1. B2 RuGa in Pm-3m: HSE06 local spin moment on Ru 0.00 μB
2. CaZnOS in P63mc: B3LYP volume 18.0 Å^3/atom
3. antifluorite Be2B: r²SCAN0 length of lattice vector a 4.561 angstrom; vs experiment: a = 4.661 Å (fluorite type)
4. rock-salt EuTe: rev-vdW-DF2 speed of sound for longitudinal waves 3.22 km s⁻¹, transverse sound velocity v_t 1.93 km s⁻¹, θ_D 189 K; vs experiment: Debye temperature = 134 K (NaCl type, diffraction, from X-ray Debye-Waller factors)
5. magnetite (Fe3O4): vdW-DF2 aggregate shear modulus 51.2 GPa, Young's modulus (isotropic average) 138 GPa, isotropic Poisson's ratio 0.350, C11 209 GPa, C12 126 GPa, C13 126 GPa; vs experiment: shear modulus = 55.5 GPa (ultrasonic interferometry in a multi-anvil press), Young's modulus = 219 GPa (magnetite, mineral average), Poisson's ratio = 0.263 (cubic, 293 K, polycrystal average from single-crystal data), C11 = 273 GPa (magnetite, single crystal, 298 K), C12 = 106 GPa (magnetite, single crystal, 298 K)
6. hcp Y in P63/mmc: optB86b-vdW bulk elastic modulus 43 GPa; vs experiment: bulk modulus = 41.2 GPa (CRC Handbook value)
7. alpha-CaB4O7: HSEsol E_form -2.80 eV atom⁻¹; vs experiment: formation enthalpy = -798.8 kcal/mol, or -2.887 eV/atom (single crystal, 298 K)
8. ZnAl2O4 spinel in Fd-3m, on the r2SCAN structure: r²SCAN with independent particles and HSE06's gap, at 589 nm RI 1.75, optical birefringence 0.000; vs experiment: refractive index = 1.782 (spinel, at 589 nm)
9. NbIr in P4/mmm: RPBE E_form -0.53 eV atom⁻¹
10. Bi4Si3O12 in I-43d: r²SCAN0 calculated bandgap 6.53 eV; vs experiment: optical gap = 4.35 eV (single crystal, transmission cut-off wavelength)
11. BaLa2In2Se7 in Pbam: PBE calculated bandgap 0.75 eV
12. β-Mg2Si, r²SCAN-relaxed geometry: an optimally tuned hybrid calculated bandgap 0.55 eV; vs experiment: band gap = 0.77 eV (extrapolated to 0 K)
13. BaSi2O5 in Pnma: revPBE static dielectric constant ε_0 9.7; vs experiment: static permittivity = 6.7 (polycrystal, 92% dense, Hakki-Coleman resonator)
14. CrP4 in C2/c: r²SCAN+D3 speed of sound for longitudinal waves 7.34 km s⁻¹, transverse sound velocity v_t 4.61 km s⁻¹, θ_D 584 K
15. rock-salt LaP: r²SCAN calculated bandgap 0.11 eV
16. NaFeO2 in Pna21: r²SCANh calculated smallest valence-to-conduction band separation at the same k-point 4.11 eV
17. Sr2SnSe5 in P21212: B3LYP calculated bandgap 2.15 eV
18. TlTaS3 in Pnma, r²SCAN-relaxed geometry: G₀W₀@PBE calculated bandgap 1.19 eV; vs experiment: band gap = 0.78 eV (chain structure of edge-sharing double octahedra, powder, optical measurement)
19. Cs2AgBiBr6 double perovskite: PBE length of lattice vector a 11.478 angstrom; vs experiment: a = 11.271 Å (double perovskite)
20. antifluorite Na2Se: PBE E_form -1.07 eV atom⁻¹; vs experiment: formation enthalpy = -341.4 kJ/mol (298 K)
21. CsCl-type TlBr: RPBE (remark: negative for an imaginary frequency, so the structure is unstable in this method) transverse optical phonon frequency at the Γ point -29.6 cm^-1; vs experiment: zone-centre TO phonon = 43 cm⁻¹ (infrared reflectivity oscillator fit)
22. L12 LiAl3: MS2 length of lattice vector a 3.989 angstrom; vs experiment: a = 4.01 Å (δ' (L12))
23. L12 LuPd3: MS2 E_form -0.86 eV atom⁻¹
24. Pb5Ge3O11 in P3: r²SCAN E_form -1.57 eV atom⁻¹